Computed values

NaReO4 (space group I41/a), (101) surface, ending in Na over O
functional: r2SCAN meta-GGA
surface formation energy: 0.2 J m⁻²

Sr6ZrO8 (space group Fm-3m), Al on Zr's site
functional: r²SCAN with HSE06 band edges
remark: further charges may be stable
no. of unpaired e⁻ (charge 0): 1
no. of unpaired e⁻ (charge -1): 0.00

LiYW₂O₈ (space group #13), (100) facet, terminated by a half-occupied layer of Li over O
functional: r2SCAN meta-GGA
surface formation energy: 0.5 J m⁻²

C16H12N2O5Pb (space group C2/c), (021) surface, ending in H (out of PbOH2) over H (out of CH), CH (out of C2H4), C (out of C2O), half a plane of C, CH, H, CO (out of C2O), CH3 (out of C2H4), C, CH, C (out of CH), C2N, PbOH (out of PbOH2) and N
functional: r²SCAN+rVV10
surface formation energy: 0.2 J m⁻²

zircon-type HfSiO₄, defect pair of substitutional aluminum on the silicon site and substitutional phosphorus on the silicon site (Al(Si)–P(Si))
functional: HSE06 hybrid DFT
remark: Al_Si–P_Si(-2) has rearranged away from the named sites
binding energy of the complex (energy cost of separating the pair) for Al(Si)⁻ + P(Si)⁻ -> (Al(Si)-P(Si))²⁻: -0.17 eV

CuAlSnSe₄ (space group #82), tin-on-copper antisite (Sn(Cu)), in the growth that favours it most
functional: r²SCAN+rVV10 with HSE06 band edges
remark: further charges may be stable
formation energy with the Fermi level at midgap: 1.67 eV

monoclinic ZrO₂ (space group #14), defect pair of substitutional strontium on the zirconium site and an oxygen vacancy defect (Sr(Zr)–Vac(O))
functional: HSE06 hybrid DFT
remark: the host may rearrange around Sr_Zr–v_O(+2)
transition level (0/2+) above Ev: 0.89 eV
transition level (0/2+) below Ec: 4.32 eV

ZnTe, (110) facet, terminated by ZnTe over ZnTe, from the bulk band edges
functional: r²SCAN+rVV10
ionization energy: 5.4 eV
measured: ionisation energy = 5.76 eV ((110) face)